Simulation summary

formula, space group, case, functional, result, experiment
rhombohedral FeCo, R-3m, -, r2SCAN meta-GGA, total magnetic moment per atom 2.41 μB per atom, "FeCo (ordered CsCl type, Pm-3m): saturation moment per atom 2.5 μB (298 K, atomically ordered, approximate value)"
rhombohedral AlGa3PAs3, R3m, -, r2SCAN meta-GGA, formation energy per atom -0.51 eV per atom, -
Sc2RhNi, P4/mmm, -, vdW-DF-cx, calculated band gap E_g 0.00 eV, -
rhombohedral Ga4AlPAs4, R3m, pressure: 2 GPa, evGW0@r2SCAN, calculated smallest direct gap 2.043 eV, -
cubic Rh2YCa, Fm-3m, at the lattice parameters of CaYPt2, r2SCAN meta-GGA, mean distance to the closest neighbouring atom 3.002 Å; mean distance between the rhodium site and the 8 closest atoms 3.002 Å, -
orthorhombic Al2Ga2N3P, Cmm2, -, r2SCAN meta-GGA, atomic volume 13.0 Å3/atom, -
Na2Ni3Se4, Fmmm, -, DFT (PBEsol), formation energy per atom -0.52 eV per atom, -
fcc gold, -, -, SevenNet-0 (machine-learned potential), atomic volume 18.1 Å3/atom, "volume 16.88 Å³/atom (293 K, diffraction)"
AlN, P42/mnm, -3% uniaxial strain along [110], PBEsol+D3(BJ), E(ε) − E(0) 8.891 meV atom⁻¹; stress along the uniaxial loading direction (positive for tension) -8.754 GPa, -
monoclinic Zn2SrF6, C2/m, +2.4% (001) biaxial strain, HSE06 hybrid DFT, calculated smallest direct gap 7.164 eV, -
trigonal Sn2Co2Ge, P-3m1, -, optB88-vdW, mean density of states in a window of roughly ±0.2 eV centred on E_F 0.713 states/eV per atom, -
cubic PtNiNb6, Pm-3, -, MS1, atomic volume 16.6 Å3/atom, -